barium iron niobate (Ba₂FeNbO₆) in P4/mmm, ordered P4/mmm structure with 33% unlike-atom pairs by PBEsol => a-axis lattice constant 3.993 Å, lattice parameter c 8.243 Å, crystallographic density D_x 6.563 g/cc, mean NN distance 2.138 Å
Sn₂AsI in Pmc2₁, uniaxially strained by -2.4% along [001] by LDA => density of states within about 0.2 eV of the Fermi energy 0.231 states/eV per atom
Cd2HgSe3 in P3m1 by Stillinger-Weber (force field) => average volume per atom 27.8 Å3/atom
Fe2AsSb in Amm2 by PBEsol => formation energy -0.10 eV atom⁻¹
Pd2NCl in P-4m2, on the lattice of Pt2NCl by LDA => elastic modulus C44 5.67 GPa, Poisson's ratio from the Hill-averaged bulk and shear moduli 0.420, polycrystalline P-wave velocity 4.598 km s⁻¹, polycrystalline shear wave velocity 1.712 km s⁻¹, Debye temperature from elastic constants 236.4 K
YSc3O6 in R3, +2.4% uniaxial strain along [0001], other dimensions held by PBEsol => E(ε) − E(0) 3.622 meV atom⁻¹, uniaxial normal stress (compression negative) 4.187 GPa
CuNi₄AlSe₈ in F4̄3m by PBEsol => density of states within about 0.4 eV of the Fermi energy 0.600 states/eV per atom
SnGe₃ in P3m1, uniaxially strained by +1.2% along [0001] by PBEsol => a-axis lattice constant 4.160 Å, lattice parameter c 13.83 Å, crystallographic density D_x 5.393 g/cc, mean NN distance 2.534 Å, min. Ge–1NN distance 2.482 Å, distance from germanium to the furthest atom in its first coordination sphere 2.680 Å
AlTaO4 in Pc by PBE => calculated bandgap 3.25 eV
Al5As2Sb3 in I-4m2, +0.5% biaxial strain in the (001) plane by PBEsol => a-axis lattice constant 4.250 Å, lattice parameter c 29.66 Å, crystallographic density D_x 4.031 g/cc, mean NN distance 2.567 Å, min. Sb–1NN distance 2.644 Å, distance from antimony to the furthest atom in its first coordination sphere 2.646 Å
Ba₂Zr₆BCl₁₇ in I4/m, under biaxial strain of +1.2% in the (110) plane by PBEsol (remark: doubtful) => reciprocal of the direction-averaged inverse hole effective mass 2.166 m_0
Pd₅NiGe₃ in Amm2 by MACE-MPA-0 (machine-learned potential) => bulk modulus B 149 GPa
beta-HGaO2 in Pmn21, +1% biaxial strain in the (001) plane by HSE06@PBE => calculated bandgap 4.89 eV; vs experiment: HGaO2 (Pnma): band gap = 4.9 eV (nanostructure, UV-vis absorption)
Cr₃B₄ in Immm, under biaxial strain of +1% in the (001) plane by PBE => a-axis lattice constant 2.947 Å, b lattice parameter 2.967 Å, lattice parameter c 12.95 Å, crystallographic density D_x 5.842 g/cc, mean NN distance 1.929 Å, min. Cr–1NN distance 2.133 Å; vs experiment: Cr3B4 (Immm): a = 2.949, b = 2.992 Å (powder, X-ray diffraction, on the paper's own axes); unstrained Cr3B4 (Immm): density = 5.76 g/cm³ (theoretical density)
wurtzite zinc oxide in P6₃mc by TASK => calculated minimum direct energy gap 2.045 eV; vs experiment: band gap = 3.2 eV (300 K)
Au₃CuSn₄ in P2/m, uniaxially strained by -2% along [001] by r²SCAN => distance from tin to the furthest atom in its first coordination sphere 2.965 Å, ⟨ε_⊥⟩ 0.725 %